Compound & Symmetry & Case & lab value & Functional & Remark & Result \\
\hline
ZnCa₂SeO₆ & No. 148 & - & - & PBEsol & - & formation energy per atom -1.9 eV/atom \\
BiIn₂LiSe₂ & No. 119 & - & - & PBEsol & - & wavenumber of the lowest-lying optical phonon at the Brillouin zone centre (negative if imaginary) 22.59 1/cm \\
Cs₂GeBr₃Cl₂I & No. 8 & - & - & WC & - & calculated minimum direct band gap 0.507 eV \\
Sn₆ScMg & No. 123 & - & - & r2SCAN & - & bulk modulus B_0 59 GPa \\
SnCs₂Cl₂At₂ & No. 139 & pressurized to 2 GPa & - & HSE06 & - & m_e* 0.25 m₀ \\
Mo₂W₆Nb₃ & No. 12 & - & - & PBEsol & - & wavenumber of the lowest-lying optical phonon at the Brillouin zone centre (negative if imaginary) 64.43 1/cm \\
stannite-type copper cadmium tin selenide & - & uniaxially strained by -2% along [100] & unstrained Cu2CdSnSe4 (I-42m): volume = 24.26 Å³/atom (diffraction) & vdW-DF & - & volume per atom 28 Å³ per atom \\
TiHf₂S₅Se & No. 156 & - & - & rev-vdW-DF2 & - & onset energy of strong light absorption (abs. coeff. 10/μm) 1.383 eV; reflectivity at 589 nm 44.19 %; optical constant n at 589 nm 3.508; k at 589 nm 2.195; optical constant n at 193 nm 2.062; k at 193 nm 1.720 \\
YB₆ (yttrium hexaboride) & No. 221 & uniaxially strained by +2% along [111] & - & mBEEF & - & volume per atom 10 Å³ per atom \\
MnO & R-3m & -3.6% biaxial strain in the (0001) plane, other dimensions held & - & rigid-ion Morse (force field) & - & highest zone-center phonon frequency of the computed cell 664.2 1/cm \\
ZnHgMg₂Te₄ & No. 160 & - & - & r2SCANh & - & calculated electronic band gap 1.6 eV \\
Ga₂In₂STe₅ & No. 8 & - & - & LDA & - & calculated electronic band gap 0.0 eV \\
Ir₂MgS₆ & No. 65 & - & - & MACE-MPA-0 (machine-learned potential) & - & volume per atom 19 Å³ per atom \\
Ti₆C & No. 162 & same cell size and shape as Sc₆C & - & HSE06 & - & density of states within about 0.2 eV of the Fermi energy 0.387 states/eV per atom; C11 57.14 GPa; C12 6.43 GPa; C13 -32.28 GPa; C33 7.71 GPa; C44 21.29 GPa \\
PtCo₃Fe₃Mn & No. 25 & +2.4% biaxial strain parallel to (010), zero out-of-plane strain & - & BEEF-vdW & - & density of states within about 0.2 eV of the Fermi energy 0.826 states/eV per atom; spin polarization P close to the Fermi level -52.53 %; maximum site-projected spin moment 3.152 μ_B; ΔE vs. the undeformed cell 16.32 meV/atom; average of the two in-plane principal stresses (tension taken as positive) 8.345 GPa \\
NiAlO₃ & No. 161 & - & - & rSCAN & - & net magnetization 0.2 μB/atom \\
Ru₂As₃P & No. 6 & - & - & r2SCAN+rVV10 & - & median energy of optical transitions 3.755 eV \\
Nb₃HfSi₂Sn₂ & No. 187 & - & - & PBEsol & - & formation energy per atom -0.3 eV/atom \\
Ge3Si3N8 & R3 & +1.5% biaxial strain in the (0001) plane & - & DD-r2SCANH & - & calculated minimum direct band gap 4.871 eV \\
NiFe₄Mn₅ & No. 123 & - & - & WC & - & volume per atom 11 Å³ per atom \\
Ba2MnZn2As2O2 & I4/mmm & spins ferromagnetic & - & LDA & doubtful: it includes the strain energy of another functional's geometry & formation energy per atom -1.4 eV/atom \\
SnBaK₂I₆ & No. 146 & pressurized to 4 GPa & - & PET-OMat-S+D3(BJ) (machine-learned potential) & - & volume per atom 37 Å³ per atom \\
Sc₂Ba₂O₅ & No. 123 & - & - & rigid-ion Morse (force field) & - & volume per atom 16 Å³ per atom \\
Ni₂Co₂GeSi & No. 99 & - & - & MACE-MPA-0 (machine-learned potential) & - & C44 45.97 GPa; ν_VRH 0.383 \\